Within r²SCAN, monoclinic PbCd<sub>4</sub>Te<sub>2</sub>Se<sub>3</sub> (Cm) (remark: without LO-TO splitting) is found to have a top zone-centre optical mode of 192 1/cm.
Within MACE-MPA-0 (machine-learned potential), tetragonal MgHfPd<sub>2</sub> (P4/mmm) (remark: without LO-TO splitting) is found to have a top zone-centre optical mode of 260 1/cm.
Within rev-vdW-DF2, monoclinic Li<sub>2</sub>YBiTe<sub>4</sub> (P2/m) (remark: without LO-TO splitting) is found to have a top zone-centre optical mode of 213 1/cm.
Within rVV10, trigonal Mo<sub>3</sub>SnS<sub>7</sub>Te (P3m1) ([1-100] axis strained by +1%, remaining dimensions unchanged) (remark: without LO-TO splitting) is found to have a top zone-centre optical mode of 411 1/cm.
Within r²SCAN, orthorhombic La<sub>2</sub>PdIrMg<sub>4</sub> (Amm2) (remark: without LO-TO splitting) is found to have a top zone-centre optical mode of 264 1/cm.
Within PBEsol, trigonal Mg<sub>2</sub>Cd<sub>4</sub>SeTe<sub>5</sub> (P3m1) (remark: without LO-TO splitting) is found to have a top zone-centre optical mode of 297 1/cm.
hexagonal bismuth selenobromide (P6<sub>3</sub>mc) was studied in LDA (remark: without LO-TO splitting), where its top zone-centre optical mode equals 195 1/cm. In experiments on BiSeBr (Pnma), the highest zone-centre phonon is 180 cm⁻¹ (film, Raman).
Within r²SCAN+rVV10, Ni4TeS3 (Pm) (on the lattice of Be4TeS3) (remark: without LO-TO splitting) is found to have a top zone-centre optical mode of 362 1/cm.
Within MACE-MPA-0 (machine-learned potential), LaSnSbO6 (P312) (remark: without LO-TO splitting) is found to have a top zone-centre optical mode of 637 1/cm.
Within PBEsol, ScNi4Au (F-43m) (+3.6% uniaxial strain along [111], other dimensions held) (remark: without LO-TO splitting) is found to have a top zone-centre optical mode of 348 1/cm.
KNbO3 (P4mm) (+1% uniaxial strain along [001]) was studied in SevenNet-l3i5 (machine-learned potential) (remark: without LO-TO splitting), where its top zone-centre optical mode equals 648 1/cm. In the lab, unstrained KNbO3 (orthorhombic perovskite, Amm2) shows a highest zone-centre phonon of 600 cm⁻¹ (ceramic, 300 K, Raman).
orthorhombic barium disilicide was studied in r²SCAN (remark: without LO-TO splitting), where its top zone-centre optical mode equals 506 1/cm. Measurements on BaSi2 (orthorhombic, Pnma) find a highest zone-centre phonon of 486 cm⁻¹ (film, Raman microscopy).
Within r²SCAN, In2AlGaTe4 (C2) (remark: without LO-TO splitting) is found to have a top zone-centre optical mode of 314 1/cm.
Within PBEsol, V6B3C (Amm2) (remark: without LO-TO splitting) is found to have a top zone-centre optical mode of 775 1/cm.
Within PBEsol, MgZn3O4 (P-43m) (remark: without LO-TO splitting) is found to have a top zone-centre optical mode of 532 1/cm.
Within rVV10, monoclinic Al<sub>2</sub>TeS<sub>4</sub> (C2/m) (remark: without LO-TO splitting) is found to have a top zone-centre optical mode of 513 1/cm.
rhombohedral scandium iodide (R-3) (+1.5% biaxial strain parallel to (0001)) was studied in LDA (remark: without LO-TO splitting), where its top zone-centre optical mode equals 258 1/cm.
trigonal W<sub>3</sub>MoS<sub>4</sub>Te<sub>4</sub> (P3m1) (-3% biaxial strain parallel to (0001)) was studied in r²SCAN+D3(BJ) (remark: without LO-TO splitting), where its top zone-centre optical mode equals 435 1/cm.
Within PBEsol, rhombohedral Al<sub>5</sub>N<sub>2</sub>PAs<sub>2</sub> (R3m) (2 GPa) (remark: without LO-TO splitting) is found to have a top zone-centre optical mode of 692 1/cm.
Within vdW-DF-C09, cubic Ca<sub>3</sub>AlO (Pm-3m) (remark: without LO-TO splitting) is found to have a top zone-centre optical mode of 300 1/cm.
tetragonal Ir<sub>3</sub>Ga<sub>2</sub>Al (P4/mmm) was studied in HSE06 (remark: without LO-TO splitting), where its top zone-centre optical mode equals 388 1/cm.
Within r²SCAN, Cs2CaS2O8 (R-3m) (remark: without LO-TO splitting) is found to have a top zone-centre optical mode of 1202 1/cm.
hexagonal Al<sub>2</sub>InP<sub>3</sub> (P6<sub>3</sub>22) was studied in PET-OMAD-S (machine-learned potential) (remark: without LO-TO splitting), where its top zone-centre optical mode equals 342 1/cm.
tetragonal Ti<sub>2</sub>N<sub>2</sub>S (I4/mmm) (lattice fixed to that of Hf<sub>2</sub>N<sub>2</sub>S) was studied in PBEsol (remark: without LO-TO splitting), where its top zone-centre optical mode equals 502 1/cm.
tetragonal Zr<sub>6</sub>Zn<sub>2</sub>AlIn<sub>3</sub> (I4mm) (lattice fixed to that of Ti<sub>6</sub>Zn<sub>2</sub>AlIn<sub>3</sub>) was studied in PBEsol (remark: without LO-TO splitting), where its top zone-centre optical mode equals 338 1/cm.
rhombohedral ScZn<sub>3</sub>GaSe<sub>6</sub> (R3m) was studied in PET-OMAD-S+D3(BJ) (machine-learned potential) (remark: without LO-TO splitting), where its top zone-centre optical mode equals 299 1/cm.
Within GFN1-xTB (tight binding), orthorhombic In<sub>4</sub>P<sub>3</sub>Sb (Amm2) (+1.5% biaxial strain in (100), no Poisson relaxation) (remark: without LO-TO splitting) is found to have a top zone-centre optical mode of 308 1/cm.
rhombohedral BiAlF<sub>6</sub> (R-3) (12 GPa) was studied in HSE06 (remark: without LO-TO splitting), where its top zone-centre optical mode equals 626 1/cm.
Within r²SCAN, trigonal Zn<sub>6</sub>S<sub>3</sub>Se<sub>2</sub>Te (P31m) (remark: without LO-TO splitting) is found to have a top zone-centre optical mode of 301 1/cm.
Within PET-OMat-S (machine-learned potential), orthorhombic Nb-V-Pt compound NbVPt8 (Cmmm) (same cell size and shape as NbVAu8) (remark: without LO-TO splitting) is found to have a top zone-centre optical mode of 193 1/cm.
Within PBEsol, rhombohedral NaSr<sub>2</sub>CsCl<sub>6</sub> (R3) (remark: without LO-TO splitting) is found to have a top zone-centre optical mode of 240 1/cm.
hcp iron (P6<sub>3</sub>/mmc) (-1.5% biaxial strain parallel to (11-20)) was studied in PET-OMat-S (machine-learned potential) (remark: without LO-TO splitting), where its top zone-centre optical mode equals 330 1/cm.